Computed values

| crystal | symmetry | method | remark | result | measured |
|---|---|---|---|---|---|
| Hf3PtAl3Ge2 | P-62m | SevenNet-0 (machine-learned potential) | - | C44 26.42 GPa; VRH Poisson's ratio 0.402; polycrystalline P-wave velocity 3.765 km/s; polycrystalline transverse sound velocity 1.524 km/s; Debye temperature from elastic wave velocities 198.4 K | - |
| SiS2 | P42/nmc | r²SCAN+D3(BJ) | - | C44 12.08 GPa | - |
| La2CuZnSi2 | P-6m2 | SevenNet-l3i5 (machine-learned potential) | - | C44 31.91 GPa; VRH Poisson's ratio 0.318; polycrystalline P-wave velocity 4.480 km/s; polycrystalline transverse sound velocity 2.314 km/s; Debye temperature from elastic wave velocities 274.6 K | - |
| MgCd2HgSe4 | I-42m | SevenNet-l3i5 (machine-learned potential) | - | C44 19.96 GPa; VRH Poisson's ratio 0.352 | - |
| MgHg4Se5 | I-4m2 | PBEsol | - | C44 21.19 GPa; VRH Poisson's ratio 0.372; polycrystalline P-wave velocity 3.111 km/s; polycrystalline transverse sound velocity 1.405 km/s; Debye temperature from elastic wave velocities 154.6 K | - |
| Ni2Sn3 | P63/mmc | PET-OMat-S (machine-learned potential) | - | C44 51.56 GPa; VRH Poisson's ratio 0.310; polycrystalline P-wave velocity 4.264 km/s; polycrystalline transverse sound velocity 2.239 km/s; Debye temperature from elastic wave velocities 278.6 K | - |
| BaTa2O6 | P-31m | MACE-MPA-0+D3(BJ) (machine-learned potential) | - | C44 34.48 GPa; VRH Poisson's ratio 0.306; polycrystalline P-wave velocity 4.561 km/s; polycrystalline transverse sound velocity 2.410 km/s; Debye temperature from elastic wave velocities 320.1 K | - |
| Sc3CrS6 | R-3 | MACE-MPA-0 (machine-learned potential) | - | C44 44.68 GPa; VRH Poisson's ratio 0.222 | - |
| Ti2Cr | I4/mmm | PET-OMat-S (machine-learned potential) | - | C44 3.99 GPa; VRH Poisson's ratio 0.437 | - |
| W3MoC4 | P-6m2 | PET-OMAD-S (machine-learned potential) | - | C44 255.3 GPa; VRH Poisson's ratio 0.221; polycrystalline P-wave velocity 6.971 km/s; polycrystalline transverse sound velocity 4.172 km/s; Debye temperature from elastic wave velocities 632.1 K | - |
| SrMnTeO6 | P312 | PET-OMat-S (machine-learned potential) | - | C44 34.42 GPa; VRH Poisson's ratio 0.297; polycrystalline P-wave velocity 5.651 km/s; polycrystalline transverse sound velocity 3.034 km/s; Debye temperature from elastic wave velocities 418.5 K | - |
| CsAgPbF6 | P312 | SevenNet-0 (machine-learned potential) | - | C44 6.64 GPa; VRH Poisson's ratio 0.346 | - |
| Y2Pt6Si | R-3m | PET-MAD-S 1.6 (machine-learned potential) | - | C44 43.18 GPa; VRH Poisson's ratio 0.366; polycrystalline P-wave velocity 3.924 km/s; polycrystalline transverse sound velocity 1.805 km/s; Debye temperature from elastic wave velocities 232.1 K | - |
| Ag2Cu3 | R-3m | EAM (force field) | - | C44 36.46 GPa; VRH Poisson's ratio 0.349; polycrystalline P-wave velocity 4.640 km/s; polycrystalline transverse sound velocity 2.234 km/s; Debye temperature from elastic wave velocities 309.5 K | - |
| Fe4CoAl2 | R-3m | EAM (force field) | - | C44 55.03 GPa; VRH Poisson's ratio 0.293; polycrystalline P-wave velocity 5.921 km/s; polycrystalline transverse sound velocity 3.203 km/s; Debye temperature from elastic wave velocities 458.7 K | - |
| tetragonal AgInS2 | - | WC | - | C44 20.44 GPa; VRH Poisson's ratio 0.399; polycrystalline P-wave velocity 4.144 km/s; polycrystalline transverse sound velocity 1.702 km/s; Debye temperature from elastic wave velocities 198.3 K | Debye temperature 201 K (chalcopyrite) |
| Zr2In3 | P4/m | PET-OMat-S (machine-learned potential) | - | C44 64.87 GPa; highest zone-center phonon frequency of the computed cell 185.7 1/cm; VRH Poisson's ratio 0.257; polycrystalline P-wave velocity 4.361 km/s; polycrystalline transverse sound velocity 2.496 km/s; Debye temperature from elastic wave velocities 292.7 K | - |
| Mg3IrAu2 | P4/mmm | PET-OMat-S (machine-learned potential) | - | C44 58.14 GPa; VRH Poisson's ratio 0.302; polycrystalline P-wave velocity 3.753 km/s; polycrystalline transverse sound velocity 1.998 km/s; Debye temperature from elastic wave velocities 258.5 K | - |
| Sc2NbB6 | P6/mmm | SevenNet-0 (machine-learned potential) | - | C44 72.21 GPa; VRH Poisson's ratio 0.330 | - |
| Co2Pt3Ni | P4/mmm | EAM (force field) | - | C44 92.93 GPa; VRH Poisson's ratio 0.373 | - |
| Nb4VSn2 | R-3m | SevenNet-0 (machine-learned potential) | - | C44 21.18 GPa; VRH Poisson's ratio 0.414; polycrystalline P-wave velocity 4.553 km/s; polycrystalline transverse sound velocity 1.747 km/s; Debye temperature from elastic wave velocities 222.2 K | - |
| Nb5WMo4 | P4/mmm | PBEsol | - | C44 67.09 GPa; VRH Poisson's ratio 0.336; polycrystalline P-wave velocity 5.788 km/s; polycrystalline transverse sound velocity 2.878 km/s; Debye temperature from elastic wave velocities 378.9 K | - |
| HgZnSe2 | I-42d | PBEsol | - | C44 28.81 GPa; VRH Poisson's ratio 0.342; polycrystalline P-wave velocity 3.510 km/s; polycrystalline transverse sound velocity 1.720 km/s; Debye temperature from elastic wave velocities 195.6 K | - |
| MgCoSn | P4/nmm | r2SCAN | doubtful | C44 13.39 GPa; VRH Poisson's ratio 0.320 | - |
| Tl2HgSnTe4 | I-42m | PBEsol | - | C44 15.44 GPa; VRH Poisson's ratio 0.275; polycrystalline P-wave velocity 2.337 km/s; polycrystalline transverse sound velocity 1.302 km/s; Debye temperature from elastic wave velocities 137.1 K | - |
| In5Te2SeS2 | R-3m | PBEsol | - | C44 17.55 GPa; VRH Poisson's ratio 0.366; polycrystalline P-wave velocity 3.358 km/s; polycrystalline transverse sound velocity 1.543 km/s; Debye temperature from elastic wave velocities 176.5 K | - |
| InGaAsSb | P3m1 | PBEsol | - | C44 21.75 GPa; VRH Poisson's ratio 0.280; polycrystalline P-wave velocity 4.014 km/s; polycrystalline transverse sound velocity 2.217 km/s; Debye temperature from elastic wave velocities 241.1 K | - |
| chalcopyrite AgGaS2 | I-42d | LDA | - | C44 28.29 GPa; VRH Poisson's ratio 0.367; polycrystalline P-wave velocity 4.739 km/s; polycrystalline transverse sound velocity 2.170 km/s; Debye temperature from elastic wave velocities 266.1 K | C44 24.1 GPa (chalcopyrite, Brillouin scattering), Poisson's ratio 0.37, Debye temperature 255 K |
| Ca2MgO3 | P-3m1 | MACE-MPA-0 (machine-learned potential) | - | C44 78.55 GPa; VRH Poisson's ratio 0.231; polycrystalline P-wave velocity 8.008 km/s; polycrystalline transverse sound velocity 4.737 km/s; Debye temperature from elastic wave velocities 671.8 K | - |
| CoPtNi2 | I4/mmm | EAM (force field) | - | C44 98.28 GPa; VRH Poisson's ratio 0.361; polycrystalline P-wave velocity 4.654 km/s; polycrystalline transverse sound velocity 2.172 km/s; Debye temperature from elastic wave velocities 321.8 K | - |
| HfTiCoIn | P4mm | PET-OMat-S (machine-learned potential) | - | C44 22.75 GPa; VRH Poisson's ratio 0.402; polycrystalline P-wave velocity 3.926 km/s; polycrystalline transverse sound velocity 1.588 km/s; Debye temperature from elastic wave velocities 206.3 K | - |
| RuCo2CuAl4 | I4/mmm | PET-OMat-S (machine-learned potential) | - | C44 122.1 GPa; VRH Poisson's ratio 0.273; polycrystalline P-wave velocity 6.601 km/s; polycrystalline transverse sound velocity 3.689 km/s; Debye temperature from elastic wave velocities 526.9 K | - |